Calculated properties

Y$_2$AgCu (P4/mmm) | PET-MAD-S 1.6 (machine-learned potential) | average volume per atom 22.4 Å³ per atom
ordered SrS$_{0.5}$Se$_{0.5}$ (P4/mmm), biaxially strained by -1.5% in the (110) plane | HSE06 | theoretical direct band gap 3.190 eV
Na$_2$HgTe$_2$ (I4/mmm) | r2SCAN | average volume per atom 36.8 Å³ per atom
Ba2MgCdAu4Zn4 (C2/m) | r2SCAN | ρ$_{calc}$ 8.931 g/cm^3 | mean nearest-neighbour (NN) spacing 2.819 Å | a-axis lattice constant 17.10 Å | lattice parameter b 4.526 Å | lattice parameter c 7.894 Å | β (conventional cell) 117.2 deg
Hf$_2$GeS$_4$Se$_2$ (Cm) | HSE06+D3(BJ) | bulk elastic modulus 39 GPa
rutile stannic oxide (P4$_2$/mnm), biaxially strained by -0.75% in the (100) plane | PET-MAD-S 1.6 (machine-learned potential) (remark: without LO-TO splitting) | highest optical phonon frequency at Γ 763 cm^-1; vs observed: unstrained SnO2 (rutile, P42/mnm): highest zone-centre phonon 779.2 cm⁻¹ (powder, Raman)
orthorhombic tridymite (silicon dioxide) (C222$_1$), biaxially strained by -1% in the (001) plane | r2SCAN+rVV10 | theoretical direct band gap 6.327 eV; vs observed: unstrained SiO2 (P42/mnm): optical gap 8.75 eV (single crystal, 290 K, optical absorption threshold)
rock-salt VC (Fm-3m) | SCAN | average volume per atom 8.8 Å³ per atom; vs observed: volume 9.14 Å³/atom (diffraction)
mercuric selenide (HgSe) (C2/m) | optB88-vdW | mean density of states in a window of roughly ±0.4 eV centred on E$_F$ 0.286 states/eV per atom | highest Gamma-point phonon wavenumber of the calculated cell 172.2 cm^-1
VZnBr4 (C2/m), on the lattice of VCdBr4 | r2SCAN+rVV10 | magnetic moment 0.50 μ_B/atom
Cs2Ag2SeTe (P4mm) | vdW-DF | ΔE$_f$ -0.77 eV atom⁻¹
NaBe$_4$As$_3$ (R$\bar{3}$m) | PBEsol | bulk elastic modulus 61 GPa
Al$_3$NPAs (P3m1), -1% [1$\bar{1}$00] uniaxial strain | vdW-DF2 | strain energy 0.314 meV/atom | applied uniaxial stress (σ > 0 for tension) -0.787 GPa
Ag$_2$HgGeTe$_4$ (I$\bar{4}$2m) | HSE06 | average volume per atom 32.4 Å³ per atom
ZrNbCN (P4/mmm) | HSE06 (remark: doubtful: it includes the strain energy of another functional's geometry) | ΔE$_f$ -1.21 eV atom⁻¹
TiNbMoCu (F$\bar{4}$3m) | SevenNet-l3i5 (machine-learned potential) | shear modulus (VRH average) 18.17 GPa | Young's modulus (Voigt–Reuss–Hill average) 52.50 GPa | elastic tensor component C$_{11}$ 161.4 GPa | elastic tensor component C$_{12}$ 157.3 GPa | elastic tensor component C$_{44}$ 51.17 GPa | polycrystalline Poisson's ratio ν (Hill average) 0.445
CsRbMg2P2 (P4mm) | r2SCAN | a-axis lattice constant 4.501 Å | lattice parameter c 8.312 Å | ρ$_{calc}$ 3.244 g/cm^3 | mean nearest-neighbour (NN) spacing 2.939 Å
CsKIn$_2$Pb$_2$ (P4mm), shear strain of +1.12% between the [100] and [001] directions | HSE06 | wavenumber of the lowest-lying optical phonon at the Brillouin zone centre (negative if imaginary) 22.13 cm^-1
Sn$_2$HfSiO$_8$ (Imm2) | PBEsol | wavenumber of the lowest-lying optical phonon at the Brillouin zone centre (negative if imaginary) 61.55 cm^-1 | relative permittivity ε$_r$ (electronic contribution, averaged over directions) 4.490 | isotropic average of the lattice thermal conductivity tensor at 300 K 12.20 W m⁻¹ K⁻¹ | mean phonon thermal conductivity κ$_{ph}$ at 300 K, excluding phonon-isotope scattering 12.38 W m⁻¹ K⁻¹ | zero-frequency electronic refractive index (directional average) 2.119
AgCdPO$_4$ (I$\bar{4}$), at the lattice parameters of NaCdPO$_4$ | HSE06 | theoretical E$_{gap}$ 3.13 eV
SrPtAs2O8 (C2/m) | r2SCAN (remark: doubtful) | electron effective mass 1.61 m_0
TaAu$_5$ (Cmmm) | WC | theoretical E$_{gap}$ 0.00 eV
Ag2CdGeSe2Te2 (C2), +1% uniaxial strain along [010], other dimensions held | r2SCAN+SOC (remark: doubtful: the gap is so narrow that the bands may be crossed or inverted) | theoretical E$_{gap}$ 0.12 eV
Co$_9$Al$_2$Ga (Immm) | rev-vdW-DF2 | magnetic moment 0.96 μ_B/atom
copper(I) tetrabromoaluminate (CuAlBr$_4$) (I$\bar{4}$) | LDA | wavenumber of the lowest-lying optical phonon at the Brillouin zone centre (negative if imaginary) 51.70 cm^-1
ZrTi$_3$Ag$_2$Cu$_2$ (I4mm) | EAM (force field) (remark: doubtful: it relaxed to a cell whose proportions differ from the given one's by over 8%) | shear modulus (VRH average) 30.23 GPa | Young's modulus (Voigt–Reuss–Hill average) 82.55 GPa | highest Gamma-point phonon wavenumber of the calculated cell 259.3 cm^-1 | alloy formation enthalpy from the P4mm parent compounds Ti$_2$AgCu and Zr$_2$AgCu -14.11 meV/atom | polycrystalline Poisson's ratio ν (Hill average) 0.365 | polycrystalline longitudinal sound velocity 4.473 km s⁻¹
Tl$_6$Si$_5$ (R$\bar{3}$c) | r2SCAN | ΔE$_f$ 0.52 eV atom⁻¹
TaCuAl (Imma) | r2SCAN | average volume per atom 14.3 Å³ per atom
BiTeF (R$\bar{3}$m) | PBEsol | elastic tensor component C$_{13}$ 35.30 GPa | elastic tensor component C$_{33}$ 126.5 GPa | elastic tensor component C$_{44}$ 5.56 GPa | polycrystalline Poisson's ratio ν (Hill average) 0.381
SnSi7C8 (P-4m2) | r2SCAN (remark: doubtful) | electron effective mass 0.36 m_0
PbCd$_2$Te$_3$ (Imm2) | r2SCAN | ΔE$_f$ -0.45 eV atom⁻¹
Ta$_4$CuAu$_2$ (Cmmm) | WC | theoretical E$_{gap}$ 0.00 eV